Calculated properties

1. Ni$_{6}$SiS$_{2}$ (I4mm, #107), aluminum-on-silicon substitution (AlSi), 1/4 substitution: PBEsol electronic density of states near the Fermi level (within about 0.4 eV) 0.617 states/eV per atom
2. infinite-layer SrCuO2 (P4/mmm), Bi substituting for Cu, 1 in 8: vdW-DF-cx (remark: doubtful: the average over energy may be far from the value at the Fermi level itself, and can even change the other way) electronic density of states near the Fermi level (within about 0.4 eV) 0.170 states/eV per atom
3. Rh (0001) surface (R$\bar{3}$m, #166), thickness t = 4.4 Å: MEAM (force field) surface formation energy 2.55 J m⁻²
4. SrGeF$_{6}$ (110) surface (Fm$\bar{3}$m, #225), thickness t = 11.9 Å: HSE06 E$_{vac}$ − E$_{VBM}$ 9.74 eV
5. BaNi$_{3}$Ge$_{2}$ (P6$_{3}$/mmc, #194): r²SCAN unit-cell edge length a 4.030 Å, c-axis lattice parameter 15.13 Å
6. Sc$_{2}$Zn$_{2}$Sn, (100) slab, thickness: approx. 10 Å, indexing: ordered cell, substitution: Y for outermost Sc: r²SCAN computed energy gap 0.00 eV
7. PdNi$_{2}$B (001) surface (Cmcm, #63), thickness t = 13.3 Å: optB88-vdW (remark: doubtful: it includes the strain energy of another functional's geometry) surface formation energy 2.28 J m⁻²
8. CaAg4Al6 (P-6m2), Pd substituting for Ag (9-fold site), 1 in 12: PBEsol electronic density of states near the Fermi level (within about 0.4 eV) 0.302 states/eV per atom
9. CaMg$_{4}$Pd$_{2}$ (P4$_{2}$/mnm, #136), aluminum-on-magnesium substitution (AlMg), 1/16 substitution: PET-OMAD-S (machine-learned potential) substitutional energy -0.42 eV
10. Ti$_{6}$CrMn$_{3}$Ir$_{2}$ (Amm2, #38): PET-OMat-S (machine-learned potential) formation energy -0.53 eV per atom
11. Ca$_{4}$Mg$_{3}$ (R$\bar{3}$, #148): HSE06 electronic density of states near the Fermi level (within about 0.4 eV) 0.712 states/eV per atom
12. YScN$_{2}$ (C2, #5), neutral yttrium-on-scandium antisite (YSc) (site 1 of 3), 36 atoms per supercell: HSE06 computed widest band gap in the vicinity of the Fermi level 0.987 eV, computed gap between the highest occupied and lowest unoccupied levels 0.987 eV
13. VP$_{2}$O$_{7}$ (P2$_{1}$, #4): HSEsol computed gap between the highest occupied and lowest unoccupied levels 2.667 eV, maximum spin magnetic moment on a single atom 0.847 μB
14. Sb$_{2}$STe$_{2}$ (P2/m, #10): vdW-DF3-opt2 formation energy -0.16 eV per atom
15. Ti$_{5}$VC$_{3}$ (Cmmm, #65), tungsten-on-vanadium substitution (W$_{V}$), 1/4 substitution: rev-vdW-DF2 electronic density of states near the Fermi level (within about 0.4 eV) 0.652 states/eV per atom
16. Sn2BiSbSe2S3 (Cm): WC computed energy gap 0.00 eV
17. SrLaAuGe (F$\bar{4}$3m, #216), neutral nitrogen interstitial defect (N$_{i}$), 32-atom supercell, referenced to the pure elements: PET-MAD-S 1.6 (machine-learned potential) E$_{f}$ -0.67 eV
18. 8H-SiC, manganese-on-silicon substitution (MnSi) (site 2 of 4), with 3.12% manganese: AM05 total spin magnetic moment of the cell 3 μB, maximum spin magnetic moment on a single atom 2.351 μB
19. IrGe$_{2}$ (110) surface (Fm$\bar{3}$m, #225), thickness t = 12.5 Å: HSE06 computed energy gap 0.00 eV
20. Mg$_{2}$Si (P4/nmm, #129), neutral magnesium-on-silicon antisite (MgSi), 24-atom supercell, Mg-rich conditions: PBEsol E$_{f}$ 1.15 eV
21. Sc$_{7}$AlN$_{8}$ (P2/m, #10), neutral vacant scandium site (VSc) (site 2 of 5), 32-atom supercell, referenced to the pure elements: r²SCAN E$_{f}$ 10.33 eV
22. Ni$_{3}$CuAl$_{4}$ (Pmmm, #47), zinc-on-aluminum substitution (ZnAl) (next to 8 Ni), 1/16 substitution: SevenNet-l3i5 (machine-learned potential) substitutional energy 0.71 eV
23. ZnAs$_{2}$ (001) surface (P4$_{3}$2$_{1}$2, #96), thickness t = 14.5 Å: r²SCAN computed energy gap 1.41 eV; vs lab value: bulk ZnAs2 (monoclinic, P21/c): band gap = 1.05 eV (exciton optical spectroscopy)
24. NiRhAgCu$_{3}$ (I4/mmm, #139): HSE06 computed energy gap 0.00 eV
25. Sr$_{2}$Pd$_{4}$Zn$_{5}$ (Fmmm, #69), indium-on-zinc substitution (InZn) (site 3 of 3), 1/15 substitution: PBEsol substitutional energy 0.13 eV
26. Al6Ga4HfTi (I-42m, no. 121): optPBE-vdW (remark: doubtful: it includes the strain energy of another functional's geometry) formation energy referenced to the P$\bar{4}$m2 phases of HfGa$_{2}$Al$_{3}$ and TiGa$_{2}$Al$_{3}$ 4.532 meV atom⁻¹
27. Au$_{3}$TaSe$_{4}$ (P$\bar{4}$3m, #215), neutral selenium-on-gold antisite (SeAu), 32 atoms per supercell: PBEsol total spin magnetic moment of the cell 1 μB, maximum spin magnetic moment on a single atom 0.231 μB
28. Sc6P2S3O (P-1), neutral Sc vacancy (next to 2 O, 1 P and 3 S), 36-atom cell, from the pure elements: HSE06 (remark: doubtful: it includes the strain energy of another functional's geometry) E$_{f}$ 0.73 eV
29. H$_{2}$MgHgO$_{2}$F$_{2}$ (Pm, #6): r²SCAN-L cell volume per atom 10.5 Å^3/atom
30. BiSbSe2Te (R3m), sheet, 1 layer: HSE06@PBE computed lowest direct band-gap energy E$_{dir}$ 1.598 eV; vs lab value: bulk BiSbSe2Te (alloy, R-3m): band gap = 0.26 eV (5 K, onset of infrared transmittance)
31. Tl3TaS4 (I-43m), Mo substituting for Ta, 1 in 4: PBEsol+DMFT largest persistent d-electron local moment in the paramagnet 0.880 μB, largest unscreened (instantaneous) d-shell local moment 1.842 μB
32. Sc$_{12}$ZrIn$_{3}$ (P4/mmm, #123): HSE06 electronic density of states near the Fermi level (within about 0.4 eV) 1.039 states/eV per atom